Simulation summary

Ca1 La1 Li1 O6 W1 (space group P1̄), (101̄) slab / r²SCAN / surface energy 0.90 J/m2
Fe1 Mn2 Rh3 Sb2 (space group P4̄m2) / r²SCAN / density 9.97 g/cm³ / energy above competing phases 96 meV/atom / cohesive energy 4.42 eV/atom / states at Fermi level 0.25 per eV per atom
Cs3 Li3 Rb1 Te3 (space group P4/nmm) / r2SCAN+rVV10 / volume 39.2 Å³/atom
Na1 P1 Sn1 (space group R3̄m) / HSE06 / calculated band gap 1.06 eV; vs measured: Na1 P1 Sn1 (P63mc): optical gap 0.95 eV (from a Tauc plot for an indirect gap, at an unstated temperature, by diffuse reflectance)
La1 O2 Y1 (space group R3̄m) / PBEsol / density 5.77 g/cm³ / energy above competing phases 142 meV/atom / states at Fermi level 0.26 per eV per atom
Sn2AsTe (space group R-3m), (0001) surface / r2SCAN+rVV10 / work function 5.18 eV
Nb1 O4 V1 (space group Pbcn), (110) slab / r²SCAN / surface energy 1.16 J/m2
Ca1 La1 Pd2 Sb1 (space group Imm2) / r²SCAN / density 7.26 g/cm³ / energy above competing phases 56 meV/atom / cohesive energy 4.35 eV/atom / states at Fermi level 0.16 per eV per atom
Ta2 Te3 (space group C2/m) / optB86b-vdW / volume 26.2 Å³/atom; vs measured: volume 25.83 Å³/atom (diffraction)
Ca1 Si2 Te6 Y1 (space group P312), (112̄6) slab / r2SCAN+rVV10 / work function 5.77 eV
ordered Sr₃Ge₀.₇₅Si₀.₂₅O₂ (space group P4₂/nmc), (001) slab / r²SCAN (remark: may be polar) / surface energy 0.95 J/m2
Cu2 Fe2 Mo3 O12 (space group Pbcn) / r2SCAN+U / largest atomic moment 3.42 μB / magnetisation 0.00 T / lead of parallel spins over the best other order -2 meV per magnetic atom